ScB3O6 (space group Ibam, no. 72); r2SCAN meta-GGA; magnetic moment 0.00 μB per atom
UCoAs2 (space group P4/nmm); r2SCAN meta-GGA (remark: the magnetic order is undecided); magnetic moment 0.14 μB per atom; vs lab value: net moment = 0.45 μB/atom (roughly)
CaCo3O13P3 (space group P21/m, no. 11); r²SCANh; largest atomic moment 3.05 μB; magnetisation 0.00 T
Zn2VO4 (space group Imma), ion: Cu, by: interstitial, directions: 1; a learned potential (on structures that it relaxed and DFT didn't); migration barrier for interstitial Cu along the easiest path, by a learned potential 0.54 eV
Bi2Ba3O (space group Pbam, no. 55), nonmagnetic calculation; r2SCAN meta-GGA; formation energy -1.66 eV per atom
MnTlTeO6 (space group P312, no. 149); r2SCAN meta-GGA; magnetic moment 0.25 μB per atom
CdCu2GeSe2S2 (space group Pmn21, no. 31); HSE06 with spin-orbit coupling; excess of the least direct gap over the band gap by HSE06 with spin-orbit coupling 0.00 eV; narrowing of HSE06's band gap by spin-orbit coupling 0.02 eV
SnIn2O5 (space group Pnma, no. 62), Cl at an interstitial site (Cl(i)); the study of a defect (r²SCAN, against HSE06's band edges); defect's formation energy in mid-gap, under the growth that favours it 3.66 eV; mid-gap cost of interstitial Cl from its element 2.46 eV
YSbSe3 (space group Pnma); HSE06+D3; formation energy -1.21 eV per atom
GaCu6O8 (space group Fm-3m, no. 225); r²SCANh (remark: the magnetic order is undecided); magnetic moment 0.07 μB per atom
Sc5As4Te (space group Immm, no. 71), N at an interstitial site (N(i)); r2SCAN meta-GGA; binding energy of one added N atom -0.54 eV; volume that one added N atom takes up 13.2 Å³; change of the cell's net moment with one N atom added 0.00 μB
VTa4Ge3(411) surface (space group I4/mcm, no. 140); r2SCAN meta-GGA; surface energy 2.22 J/m²
RuTi15Hf8O48 (space group P1, no. 1); r2SCAN meta-GGA; density 6.05 g/cm³; energy above competing phases 43 meV/atom; cohesive energy 7.02 eV/atom
Nb3S2 (space group I4/mmm, no. 139); r²SCAN+D4; volume 17.6 Å³ per atom
CdBeTe2 (space group I-42d), neutral Te vacancy; r²SCAN+rVV10; change of the net moment by a vacancy 0.00 μB
MnP-type PdGe, O at an interstitial site (O(i)); r2SCAN meta-GGA; binding energy of one added O atom -0.03 eV; volume that one added O atom takes up 15.5 Å³; change of the cell's net moment with one O atom added 0.00 μB